Simulation summary

When orthorhombic NbMoWReSe8 (space group #25) is calculated with HSE12, the DOS within ~0.4 eV of EF is 0.246 states/eV per atom. When orthorhombic Mn3PtPdNi7 (space group #47) (1.5 GPa) is calculated with DFT-PBEsol, the DOS within ~0.4 eV of EF is 1.096 states/eV per atom, the near-EF spin polarization is 6.35 % and the max. atomic spin moment ms is 3.196 Bohr magnetons. We ran vdW-DF2 on MoPt2Al4 (space group R-3m) (on the lattice of CrPt2Al4) and found that its DOS within ~0.4 eV of EF is 0.634 states/eV per atom. We ran DFT-PBEsol on Cs3KO8 (space group C2) (on the lattice of Cs3RbO8) and found that its DOS within ~0.4 eV of EF is 1.296 states/eV per atom. We ran r²SCAN+SOC on monoclinic La3YAu4Si4 (space group #12) and found that its DOS within ~0.4 eV of EF is 0.447 states/eV per atom. When L10 CoPt (space group #123) (spin spiral with a rotation angle of 120°) is calculated with SOGGA, the DOS within ~0.4 eV of EF is 1.809 states/eV per atom, the max. atomic spin moment ms is 1.462 Bohr magnetons and the energy referenced to the solution from a parallel initial spin alignment is 200.2 meV per Co atom. In the lab, CoPt (P4/mmm) shows an ordered moment of 1.7 μB (for Co, on a powder). We ran DFT-PBEsol on perovskite lutetium nickelate (space group #62) (+2.25% shear, axes [010] and [100]) and found that its DOS within ~0.4 eV of EF is 0.308 states/eV per atom, its near-EF spin polarization is 2.52 %, its max. atomic spin moment ms is 0.631 Bohr magnetons, its strain energy is 1.700 meV per atom and its shear stress τ is 2.409 GPa. When LuNiO3 (Pnma) is measured, the ordered moment is 1.4 μB (for Ni, the larger of two Ni sites' moments, at 2 K, by neutron diffraction, on a powder). We ran r²SCAN+D3(BJ) on triclinic C8H6N2O2Te4 (space group #2) (4 GPa) and found that its DOS within ~0.4 eV of EF is 0.048 states/eV per atom. When tetragonal ZrMn2Zn3 (space group #123) is calculated with DFT-r2SCAN, the DOS within ~0.4 eV of EF is 0.486 states/eV per atom and the max. atomic spin moment ms is 3.657 Bohr magnetons. When ZrTaMo2S8 (space group Pmm2) (-1% biaxial strain in the (010) plane) is calculated with DFT-HSE06, the DOS within ~0.4 eV of EF is 0.280 states/eV per atom. We ran DFT (LDA) on Pt4Se (space group P-421c) and found that its DOS within ~0.4 eV of EF is 0.626 states/eV per atom. We ran DFT-r2SCAN on LiTiPtGa (space group P42/mmc) and found that its DOS within ~0.4 eV of EF is 0.458 states/eV per atom and its configurational energy (F-43m ordering taken as zero) is 206.4 meV per atom. When Ta3Au3Zn3Al2Ga (space group P-1) is calculated with DFT-r2SCAN, the DOS within ~0.4 eV of EF is 0.382 states/eV per atom. When Ni3AgIn4 (space group Im-3m) is calculated with DFT (LDA) (remark: doubtful), the DOS within ~0.4 eV of EF is 0.443 states/eV per atom. When R-phase NiTi (space group #147) (+2% (0001) biaxial strain, out-of-plane dimension fixed) is calculated with DFT-PBEsol, the DOS within ~0.4 eV of EF is 1.250 states/eV per atom, the strain energy is 11.50 meV per atom and the mean in-plane normal stress in the tension-positive convention is 6.674 GPa. When orthorhombic Nb6Mo5Al (space group #71) is calculated with DFT-r2SCAN, the DOS within ~0.4 eV of EF is 0.616 states/eV per atom. We ran SOGGA on trigonal Pb6GeSi5 (space group #156) and found that its DOS within ~0.4 eV of EF is 0.362 states/eV per atom. We ran mTASK on tetragonal HfFe2Pd9 (space group #123) (under biaxial strain of -1% in the (110) plane) and found that its DOS within ~0.4 eV of EF is 0.485 states/eV per atom, its near-EF spin polarization is -20.44 % and its max. atomic spin moment ms is 3.772 Bohr magnetons. We ran DFT-r2SCAN on tetragonal Al6VCrMn8 (space group #139) (remark: doubtful) and found that its DOS within ~0.4 eV of EF is 0.533 states/eV per atom, its near-EF spin polarization is -29.43 %, its VRH shear modulus G is 64.89 GPa, its Young's modulus (Voigt–Reuss–Hill average) is 156.1 GPa, its elastic modulus C11 is 213.3 GPa and its elastic modulus C12 is -15.66 GPa. When rhombohedral Y3Pd2Al7 (space group #166) is calculated with DFT-r2SCAN, the DOS within ~0.4 eV of EF is 0.447 states/eV per atom. We ran DFT-r2SCAN on HT-TiPtGe (space group #62) (remark: doubtful: the average over energy may be far from the value at the Fermi level itself, and can even change the other way) and found that its DOS within ~0.4 eV of EF is 0.400 states/eV per atom. We ran rVV10 on Zr5Bi4 (space group P63/mcm) and found that its DOS within ~0.4 eV of EF is 0.691 states/eV per atom. When tetragonal VWMoPd (space group #107) is calculated with DFT-PBEsol, the DOS within ~0.4 eV of EF is 0.704 states/eV per atom. When triclinic C4N5S3 (space group #2) (4 GPa) is calculated with rev-vdW-DF2, the DOS within ~0.4 eV of EF is 0.151 states/eV per atom. When orthorhombic MnFeCo20Cu2 (space group #38) is calculated with DFT-HSE06, the DOS within ~0.4 eV of EF is 0.336 states/eV per atom, the near-EF spin polarization is -37.98 % and the max. atomic spin moment ms is 3.620 Bohr magnetons. When orthorhombic NbCo6Ag5 (space group #65) is calculated with DFT-PBEsol, the DOS within ~0.4 eV of EF is 1.219 states/eV per atom, the near-EF spin polarization is -67.24 %, the VRH shear modulus G is 66.30 GPa, the Young's modulus (Voigt–Reuss–Hill average) is 175.4 GPa, the max. atomic spin moment ms is 1.333 Bohr magnetons and the VRH Poisson's ratio is 0.323. When monoclinic MnO4 (space group #10) (ferromagnetic (010) sheets with alternating magnetization) is calculated with DFT (LDA), the DOS within ~0.4 eV of EF is 0.646 states/eV per atom and the max. atomic spin moment ms is 1.045 Bohr magnetons. When ZrV3S5Te3 (space group P3m1) (on the lattice of ZrMo3S5Te3) is calculated with r²SCAN+D3(BJ), the DOS within ~0.4 eV of EF is 0.391 states/eV per atom, the near-EF spin polarization is 14.90 % and the max. atomic spin moment ms is 1.227 Bohr magnetons. When tetragonal V6ON5 (space group #139) (cell parameters taken from Nb6ON5) is calculated with rMS-RPBEl, the DOS within ~0.4 eV of EF is 0.660 states/eV per atom, the near-EF spin polarization is 9.16 % and the max. atomic spin moment ms is 1.333 Bohr magnetons. We ran rev-vdW-DF2 on tetragonal CoPtPdCu (space group #99) (parallel spins) and found that its DOS within ~0.4 eV of EF is 0.917 states/eV per atom, its near-EF spin polarization is -48.97 % and its max. atomic spin moment ms is 1.930 Bohr magnetons. When tetragonal Fe2Ru9Cu (space group #123) is calculated with DFT-r2SCAN (remark: doubtful), the DOS within ~0.4 eV of EF is 1.011 states/eV per atom, the near-EF spin polarization is -4.56 % and the max. atomic spin moment ms is 2.711 Bohr magnetons. We ran optB88-vdW on hexagonal HfZrCu2Ga2 (space group #187) and found that its DOS within ~0.4 eV of EF is 0.675 states/eV per atom.